Computed values

crystal	symmetry	system	theory	remark	result	experimental value
B2GaN2P	P3m1, No. 156	at 8 GPa	GGA-PBEsol	-	directionally averaged hole effective mass (harmonic mean) 0.370 mₑ	-
CdNa2O6Se2	R-3m, No. 166	-	GGA-PBEsol	-	directionally averaged hole effective mass (harmonic mean) 4.322 mₑ	-
N4O3Sc2Si3	P-42_1m, No. 113	-	GGA-PBE	-	directionally averaged hole effective mass (harmonic mean) 1.897 mₑ	-
Ba2O6TaY	P4/mmm, No. 123	-	GGA-PBE	doubtful	directionally averaged hole effective mass (harmonic mean) 0.714 mₑ	-
AlBa2O6Ta	P4/mmm, No. 123	-	revTPSS	doubtful	directionally averaged hole effective mass (harmonic mean) 1.373 mₑ	-
Al2GaN3	P3m1, No. 156	-	optB88-vdW	-	directionally averaged hole effective mass (harmonic mean) 0.710 mₑ	-
CdI2-type Br2Co	-	-	rVV10	-	directionally averaged hole effective mass (harmonic mean) 0.795 mₑ; largest atomic spin magnetic moment 2.467 μB	ordered moment = 2.8 μB (for Co, by neutron diffraction)
Sc2ZnSiO6	P21/c	+0.75% shear strain between [100] and [010]	LDA	doubtful	directionally averaged hole effective mass (harmonic mean) 2.347 mₑ	-
Br3Cl3Cs2PbSn	Pmmm, No. 47	-	GGA-PBEsol	-	directionally averaged hole effective mass (harmonic mean) 0.100 mₑ	-
BInN4Sc2	P3m1, No. 156	-	GGA-PBEsol	-	directionally averaged hole effective mass (harmonic mean) 0.557 mₑ	-
AlGaIn2O6	P-6m2, No. 187	-	PBE+D3	-	directionally averaged hole effective mass (harmonic mean) 1.903 mₑ	-
Ge2N8SiSn3	Pm, No. 6	-	mBJ	doubtful	directionally averaged hole effective mass (harmonic mean) 2.323 mₑ	-
ordered GeS0.5Se0.5	P2_1/m, No. 11	+3.6% biaxial strain in the (001) plane, other dimensions held	rev-vdW-DF2	doubtful	directionally averaged hole effective mass (harmonic mean) 0.680 mₑ	-
AsSe3Tl3	R3m, No. 160	-2% biaxial strain in the (10-10) plane	GGA-PBE	-	directionally averaged hole effective mass (harmonic mean) 0.609 mₑ; E_strained − E_unstrained 1.166 meV atom⁻¹; mean in-plane stress σ_∥ (positive = tensile) -0.355 GPa	-
ordered In0.25Ga0.75Se	P3m1, No. 156	-0.5% biaxial strain in the (0001) plane	PBEsol+D3	-	directionally averaged hole effective mass (harmonic mean) 0.176 mₑ; E_strained − E_unstrained 0.472 meV atom⁻¹; mean in-plane stress σ_∥ (positive = tensile) -0.546 GPa	-
BaO6PbZr2	Pmm2, No. 25	-	LDA	doubtful	directionally averaged hole effective mass (harmonic mean) 1.721 mₑ	-